{"compound": "AsIrSe", "space_group": "P2_13", "method": "DFT-PBEsol", "Poisson's ratio (Voigt–Reuss–Hill average)": 0.248, "polycrystalline longitudinal elastic wave velocity vl [km/s]": 5.373, "polycrystalline shear wave velocity [km/s]": 3.111, "elastic Debye temperature θD [K]": 396.0}
{"compound": "half-Heusler BiPdY", "space_group": "F-43m", "experimental value": "a = 6.64 Å", "method": "DFT-PBEsol", "density ρ [g cm⁻³]": 9.230, "mean distance to the closest neighbouring atom [angstrom]": 2.869, "length of lattice vector a [angstrom]": 6.626, "mean distance d_avg of the 8 nearest atoms from the Pd site [angstrom]": 2.869}
{"compound": "B2V", "space_group": "P6/mmm", "system": "using the TaB2 cell parameters", "method": "DFT-PBEsol", "lowest zone-center optical phonon frequency (negative if imaginary) [cm⁻¹]": 320.3}
{"compound": "Al3CuNi", "space_group": "P3m1", "system": "using the PtNiAl3 cell parameters", "method": "DFT-PBEsol", "electronic density of states near the Fermi level (within about 0.2 eV) [states/eV per atom]": 0.204, "isotropically averaged Drude plasma energy [eV]": 5.576, "Drude plasma frequency for light polarized in the basal plane [eV]": 5.910, "ħω_p,c [eV]": 4.840, "directionally averaged resistivity–mean free path product [10⁻¹⁶ Ω m²]": 14.74, "ρλ figure of merit for basal-plane transport [10⁻¹⁶ Ω m²]": 13.25}